Computed values

SnKAs(10-10) surface (P6₃mc), t_film = 10.7 Å by r2SCAN meta-GGA → avg. NN distance rNN 2.884 Å, film thickness t from the outermost nuclear positions 9.937 Å, minimum nearest-neighbour distance 2.641 Å
YNbO₄ (yttrium orthoniobate) (P2/c), (001) surface, t_film = 10.5 Å by DFT (PBE) → ionization energy 6.93 eV
CaSrF4 (R-3m), (11-20) surface, 5.9 Å film by DFT (PBEsol) → surface formation energy 0.61 J/m^2
rhombohedral Bi2Te3 (R-3m) by r2SCAN+D3(BJ) → atomic volume 34.9 Å³/atom; vs experimental value: volume 33.95 Å³/atom (diffraction)
Sn₂TiZrS₈, two-dimensional crystal by DFT (PBE) → avg. NN distance rNN 2.513 Å, thickness excluding van der Waals radii 2.977 Å, length of lattice vector a 7.243 Å, unit-cell edge length b 12.79 Å, mean nearest-neighbour (NN) distance of titanium for a coordination number of 6 2.479 Å, mean nearest-neighbour (NN) distance of zirconium for a coordination number of 6 2.584 Å
CoNi (P-6m2), Au substituting for Co, 1 in 18 by DFT (PBEsol) → DOS within ~0.4 eV of EF 1.145 states/eV per atom, spin polarisation in the vicinity of the Fermi level -70.03 %, M_tot per cell 39.81 μB, largest local spin magnetic moment μ_spin 1.666 μB
cubic argentous oxide(111) surface, t_film = 8.2 Å by PBE+D3(BJ) → ionization energy 5.04 eV
Bi₂MnTe₄ (R-3m) by DFT-LDA → computed electronic band gap 0.30 eV; vs experimental value: band gap 0.17 eV (single crystal, 30 K, infrared interband onset)
tetragonal FeZr₂(101) surface, t_film = 10.4 Å by DFT-LDA → DOS within ~0.2 eV of EF 1.265 states/eV per atom
LiF (lithium fluoride) (Fm-3m) by DFT (PBE) (remark: doubtful: it includes the strain energy of another functional's geometry) → formation enthalpy -2.93 eV/atom; vs experimental value: formation enthalpy -147.45 kcal/mol (single crystal, 298.15 K)
Ag₃Pd(11-20) surface (P-6m2), t_film = 5.6 Å by DFT (PBE) → computed electronic band gap 0.00 eV
HfSSe (Cm) by DFT-LDA (remark: doubtful: it includes the strain energy of another functional's geometry) → formation enthalpy -1.51 eV/atom
B33 NiZr (Cmcm) by DFT (PBE) → formation enthalpy -0.47 eV/atom; vs experimental value: formation enthalpy -101 kJ/mol, or -0.5234 eV/atom (298 K, direct synthesis calorimetry)
GaAl4P5 (R3m), (11-20) surface, 3.9 Å film by HSE03 → computed minimum direct band gap 2.832 eV
ZnIn2Se4 (I-4), neutral In-on-Zn antisite, under -1% of biaxial strain in the (001) plane, 35-atom cell, from the pure elements by MACE-MPA-0 (machine-learned potential) → formation energy 0.31 eV
Ag₃Ni (Pm-3m) by DFT (PBEsol) (remark: doubtful) → DOS within ~0.2 eV of EF 0.528 states/eV per atom
SrCl2 (Pnnm), Br substituting for Cl, 1 in 16 by DFT (PBE) → energy of substitution 0.45 eV
Co₃Mn (Pm-3m) by vdW-DF-C09 (remark: doubtful) → DOS within ~0.2 eV of EF 1.922 states/eV per atom, Fermi-surface average of vF 2.192 10⁵ m/s
Co₂PdSi₆(10-10) surface (P-3m1), t_film = 6.5 Å by optB86b-vdW (remark: doubtful: it includes the strain energy of another functional's geometry) → surface formation energy 1.83 J/m^2
tetragonal barium tungsten oxide by MACE-MPA-0 (machine-learned potential) → atomic volume 17.6 Å³/atom
Li₂NaH₃(10-10) surface (P-3m1), t_film = 7.9 Å by DFT (PBEsol) → computed minimum direct band gap 2.706 eV
In₂YN₃(010) surface (Immm), t_film = 7.2 Å by PET-OMAD-S+D3(BJ) (machine-learned potential) → surface formation energy 1.40 J/m^2
NiVSi (F-43m) by DFT (PBE) (remark: doubtful) → DOS within ~0.4 eV of EF 0.986 states/eV per atom, spin polarisation in the vicinity of the Fermi level 69.88 %
ScSb3Se2Te4 (Pm), sheet, 2 layers by DFT-LDA (remark: doubtful) → ionization energy 5.48 eV